C2 Mo1 Ti1 (#166), under uniaxial strain of +1.2% in the [0001] direction
functional: DFT (r2SCAN)
unit-cell edge length a: 3.047 Å
lattice constant c: 15.33 Å
density ρ: 6.783 g/cm3
mean NN distance: 2.169 Å
d_min(C–first shell): 2.164 Å
longest C–X distance (X = first-shell neighbor): 2.184 Å

Co3 Mo3 Ta2 (#38), at 7.5 gigapascals
functional: DFT (PBE)
unit-cell edge length a: 4.341 Å
lattice constant b: 5.171 Å
lattice constant c: 10.05 Å
density ρ: 12.17 g/cm3
mean NN distance: 2.561 Å
d_min(Co–first shell): 2.551 Å

Se1 Te1 V1, atomically thin sheet
functional: DFT (PBEsol)
unit-cell edge length a: 3.408 Å
mean NN distance: 2.540 Å
separation of the outermost nuclei along the surface normal: 3.321 Å
d_min(V–first shell): 2.462 Å
longest V–X distance (X = first-shell neighbor): 2.695 Å

Au1 Ni1 Sn2 (#187)
functional: DFT (PBE)
unit-cell edge length a: 4.159 Å
lattice constant c: 10.89 Å
density ρ: 10.04 g/cm3
mean NN distance: 2.641 Å
d_min(Au–first shell): 2.686 Å
longest Au–X distance (X = first-shell neighbor): 3.057 Å

S1 Se3 Sn1 Zr1 (#156), -1% (0001) biaxial strain
functional: PBE+D3(BJ)
unit-cell edge length a: 3.722 Å
lattice constant c: 12.05 Å
density ρ: 5.503 g/cm3
mean NN distance: 2.652 Å
d_min(Se–first shell): 2.697 Å
longest Se–X distance (X = first-shell neighbor): 2.701 Å

ScGe2SbTe5 (P3m1), +1% uniaxial strain along [1-100]
functional: rev-vdW-DF2
unit-cell edge length a: 4.243 Å
lattice constant c: 17.02 Å
density ρ: 5.984 g/cm3
mean NN distance: 2.928 Å
d_min(Sc–first shell): 2.889 Å
longest Sc–X distance (X = first-shell neighbor): 3.032 Å

NiAs-type CrSb, at 5 gigapascals
functional: DFT (PBEsol)
unit-cell edge length a: 3.885 Å
lattice constant c: 5.632 Å
density ρ: 7.838 g/cm3
mean NN distance: 2.648 Å
d_min(Sb–first shell): 2.648 Å
longest Sb–X distance (X = first-shell neighbor): 2.648 Å
experiment: CrSb (P63/mmc) at ambient pressure: density = 7.11 g/cm³; CrSb (hexagonal NiAs-type, P63/mmc) at ambient pressure: a = 4.12, c = 5.44 Å (single crystal, X-ray diffraction)

RbVFeF7 (Cmcm)
functional: PBE+U
unit-cell edge length a: 6.435 Å
lattice constant b: 10.89 Å
lattice constant c: 8.110 Å

Sr2HfTiO6 (P4/m), -1% uniaxial strain along [001]
functional: DFT (PBEsol)
unit-cell edge length a: 5.612 Å
lattice constant c: 4.013 Å
density ρ: 6.538 g/cm3
mean NN distance: 2.101 Å
d_min(Sr–first shell): 2.613 Å
longest Sr–X distance (X = first-shell neighbor): 3.050 Å

Cd2 Se1 Te1 (#115), +3% (001) biaxial strain
functional: DFT (PBEsol)
unit-cell edge length a: 4.592 Å
lattice constant c: 5.993 Å
density ρ: 5.670 g/cm3
mean NN distance: 2.713 Å
d_min(Cd–first shell): 2.683 Å
longest Cd–X distance (X = first-shell neighbor): 2.802 Å

Au1 Cu1 In8 (#21)
functional: DFT (PBEsol)
unit-cell edge length a: 6.192 Å
lattice constant b: 11.93 Å
lattice constant c: 6.295 Å
density ρ: 8.420 g/cm3
mean NN distance: 2.733 Å
d_min(Cu–first shell): 2.714 Å

Ge2 Hf1 Si2 V2 Zr1 (#25)
functional: DFT (PBEsol)
unit-cell edge length a: 3.991 Å
lattice constant b: 13.39 Å
lattice constant c: 4.754 Å
density ρ: 7.489 g/cm3
mean NN distance: 2.623 Å
d_min(Zr–first shell): 2.709 Å

NaCl-type AgCl, +2.4% (111) biaxial strain
functional: DFT (PBEsol)
unit-cell edge length a: 5.459 Å
density ρ: 5.868 g/cm3
mean NN distance: 2.730 Å
d_min(Ag–first shell): 2.730 Å
longest Ag–X distance (X = first-shell neighbor): 2.730 Å
strain perpendicular to the (111) plane: -4.153 %
experiment: unstrained AgCl (halite type, Fm-3m): density = 5.55 g/cm³ (X-ray density); unstrained AgCl (sodium chloride structure, Fm-3m): a = 5.54 Å (298 K)

Au2 Ba3 (#148)
functional: DFT (PBEsol)
unit-cell edge length a: 9.947 Å
lattice constant c: 18.85 Å
density ρ: 7.455 g/cm3
mean NN distance: 3.307 Å
d_min(Au–first shell): 3.286 Å
longest Au–X distance (X = first-shell neighbor): 3.737 Å

Co1 Fe1 Ni1 (#156), under uniaxial strain of +2% in the [0001] direction
functional: DFT (PBEsol)
unit-cell edge length a: 2.447 Å
lattice constant c: 6.219 Å
density ρ: 8.934 g/cm3
mean NN distance: 2.447 Å
d_min(Co–first shell): 2.447 Å
longest Co–X distance (X = first-shell neighbor): 2.531 Å

HfZr2TiSi4 (Pm), +1% uniaxial strain along [001]
functional: DFT (PBE)
unit-cell edge length a: 6.876 Å
lattice constant b: 3.756 Å
lattice constant c: 10.55 Å
density ρ: 6.350 g/cm3
mean NN distance: 2.578 Å
d_min(Hf–first shell): 2.681 Å